[GW (G₀W₀@r2SCAN)] K2SnBr4 (C2/m, #12), (100) facet, d_slab = 6.2 Å: computed bandgap energy = 5.1 eV
[HSE06] ordered Ta0.8Nb0.2C, thin film exposing the (001) face, thickness ≈ 9 Å, Hf substituted for the outermost Ta: computed bandgap energy = 0.0 eV
[LDA] V2Mo3Cr4 (P-3m1, #164), (10-10) facet, d_slab = 10.9 Å: computed bandgap energy = 0.0 eV
[HSEsol] Nb3ReSe8 (Cm, #8), 2D sheet, 1-layer: computed bandgap energy = 0.5 eV
[PBEsol] Ti2Co3Si (P6_3/mmc, #194): computed bandgap energy = 0.0 eV
[HSE12s] PtB (Fmmm): computed bandgap energy = 0.0 eV
[HISS] Ba4In2O (I4_1/amd, #141): computed bandgap energy = 0.0 eV
[HSEsol] ordered Cd0.5Hg0.5S0.25Te0.75 (R3m, #160), (11-20) facet, d_slab = 11.2 Å: computed bandgap energy = 1.3 eV
[r²SCAN] Pd5Au2Te (I4/mmm, #139), (100) facet, d_slab = 4.1 Å: computed bandgap energy = 0.0 eV
[HSE06] CuHg2BSeS3 (P1, #1): computed bandgap energy = 1.0 eV
[HSE06] BaNiF6, thin film exposing the (11-20) face, ca. 11 Å thick: computed bandgap energy = 3.7 eV
[HSE06] MgLa2HfO6 (R-3, #148), (11-20) facet, d_slab = 8.6 Å: computed bandgap energy = 5.0 eV
[vdW-DF3-opt2] SrTiN2 (P4/nmm, #129), (100) facet, d_slab = 5.8 Å: computed bandgap energy = 1.3 eV [measured: bulk SrTiN2 (P4/nmm): band gap = 1.63 eV (polycrystal, optical absorption edge)]
[rev-vdW-DF2] Mg4Au2In (R-3m, #166), (10-11) facet, d_slab = 7.9 Å: computed bandgap energy = 0.0 eV
[HSE06] MgRuIn2 (Cmcm), (010) surface, 10.5 Å film: computed bandgap energy = 0.0 eV
[HSE06] Mg2Zr2Zn, thin film exposing the (001) face, film thickness ~10 Å, plane indexed on the ordered lattice: computed bandgap energy = 0.0 eV
[HSE06] TiMo11 (Cmmm, #65), (010) facet, d_slab = 13.2 Å: computed bandgap energy = 0.0 eV
[HSE06] Cs2PdHgCl6 (I4/mmm), (100) surface, 7.4 Å film: computed bandgap energy = 3.3 eV
[HSE12] YAlO3 (Pnma), (001) surface, 10.3 Å film: computed bandgap energy = 5.5 eV
[HSE06+D3(BJ)] NbMoSe4 (Cm, #8): computed bandgap energy = 0.0 eV
[HSE06] LaSeO3F (P2_1/m, #11), (001) facet, d_slab = 13.4 Å: computed bandgap energy = 5.3 eV
[HSE12s] CaTiF6 (Fm-3m), (110) surface, 11.6 Å film: computed bandgap energy = 6.5 eV
[HSE06] InAl2NAs2 (P3m1, #156): computed bandgap energy = 0.0 eV
[HSE06] Pt3NiAl5 (P3m1, #156), (11-20) facet, d_slab = 8.3 Å: computed bandgap energy = 0.0 eV